First-principles data

HfNiGe (Pnma) / rev-vdW-DF2 / density of states within about 0.4 eV of the Fermi energy 0.399 states/eV per atom
V5Sn (Cmmm, no. 65) / r²SCAN / lowest optical phonon frequency at Γ (imaginary shown as negative) 131.7 cm-1
Ta4Mo3 (P6/mmm, no. 191) / SevenNet-l3i5 (machine-learned potential) / Hill-averaged shear modulus G_H 43.40 GPa / Hill Young's modulus E_H 122.5 GPa / C11 309.4 GPa / C12 226.9 GPa / C13 179.9 GPa / C33 289.9 GPa
ZrPt2Ag (I4/mmm, no. 139) / PET-OMat-S (machine-learned potential) / average volume per atom 17 Å^3/atom
Hf4ZnAlN2 (P-6m2, no. 187) / SCAN+rVV10 (remark: doubtful: it includes the strain energy of another functional's geometry) / formation energy -1.2 eV atom⁻¹
Ti6CN5 (P-3m1, no. 164) / r2SCAN+SOC / average volume per atom 10 Å^3/atom
AlPGeS (P3m1, no. 156) / r2SCAN+rVV10 / average volume per atom 22 Å^3/atom
SrFeIrSe6 (P312, no. 149) / r²SCAN / net spin moment 0.3 Bohr magnetons per atom
Hg3ZnS2Te2 (Pmm2, no. 25), -1.2% biaxial strain parallel to (001) / r2SCAN+D3(BJ) / average volume per atom 28 Å^3/atom
ScInO3 (Pmn21) / HSE06 / m_e* 0.34 mₑ
TaW2Mo (F-43m, no. 216) / vdW-DF / formation energy -0.1 eV atom⁻¹
LiFeF6 (R-3, no. 148) / PBEsol+SOC / maximum local spin moment 2.256 μB / maximum absolute site-resolved orbital moment m_orb 0.008 μB
Fr2Ag2TiTe4 (C222) / PBEsol / Debye temperature from elastic constants 140.1 K
CaY3 (P-6m2, no. 187) / r²SCAN / formation energy 0.1 eV atom⁻¹
InGa2AlSb4 (Amm2, no. 38), -1% biaxial strain parallel to (100) / MACE-MPA-0 (machine-learned potential) / lowest optical phonon frequency at Γ (imaginary shown as negative) 41.11 cm-1
HfTaGe (Fmmm, no. 69) / MACE-MPA-0 (machine-learned potential) / average volume per atom 18 Å^3/atom
NiAuTe (P4/nmm, no. 129) / r2SCAN+rVV10 / average volume per atom 18 Å^3/atom
MoSiGe (P3212, no. 153) / r²SCAN / average volume per atom 14 Å^3/atom
CuInCl4 (I-4) / vdW-DF-cx / C33 20.02 GPa / C44 9.45 GPa / Poisson's ratio (Voigt–Reuss–Hill average) 0.286 / aggregate compressional wave velocity V_P 2.456 km/s / S-wave velocity of the polycrystalline material 1.343 km/s / Debye temperature from elastic constants 151.9 K
InGaAl2N4 (Cm, no. 8) / r²SCAN / lowest optical phonon frequency at Γ (imaginary shown as negative) 118.8 cm-1 / average high-frequency dielectric constant 5.222 / long-wavelength index of refraction (isotropic average) 2.285
CdGa2SnAs4 (I-42m, no. 121) / PBEsol / average volume per atom 25 Å^3/atom
wolframite-type NiMoO4 (P2/c), +1% biaxial strain in the (010) plane / HSE06 (remark: not the ground state) / maximum local spin moment 1.751 μB / strain energy per atom 1.886 meV atom⁻¹ / average in-plane stress (tensile positive) 2.800 GPa [experiment: unstrained NiMoO4 (C2/m): ordered moment = 1.45 μB (for Ni, 1.5 K, neutron powder diffraction)]
In3ScO6 (R-3, no. 148) / r2SCAN+D3(BJ) / average volume per atom 13 Å^3/atom
CuAu-ordered CuInS2 (P-4m2), +3% biaxial strain in the (110) plane, other dimensions held / HSE06 / computed electronic band gap 1.0 eV [experiment: unstrained CuInS2 (phase not stated): band gap = 1.45 eV (photocathode material)]